Calculated properties

Compound & Symmetry & System & measured & Method & Remark & Volume [Å^3/atom] \\
\hline
body-centered cubic molybdenum & - & - & volume 15.58 Å³/atom (diffraction) & RPBE & - & 16.0 \\
TaNbCN & P3m1 & -2.4% uniaxial strain along [0001] & - & PET-OMat-S (machine-learned potential) & - & 11.2 \\
Ti4CoAl7 & Pmmm & - & - & r2SCAN meta-GGA & not the ground state; doubtful & 15.3 \\
Cd3SSeTe & P1 & Cm order with 71% unlike pairs & - & PBE+D3(BJ) & - & 29.6 \\
LiIrSc2 & Fm-3m & - & - & DFT (PBEsol) & - & 16.9 \\
In$_{2}$SeS & Cm & - & - & PBE+D3(BJ) & - & 27.8 \\
CdSb (cadmium antimonide) & Pbca & (001) biaxial strain, ε = +1.5% & unstrained CdSb (Pbca): volume 28.46 Å³/atom (diffraction) & LAK & - & 32.6 \\
α-zinc phosphide & P4$_{2}$/nmc & - & volume 18.59 Å³/atom (diffraction) & PET-OMat-S (machine-learned potential) & - & 18.8 \\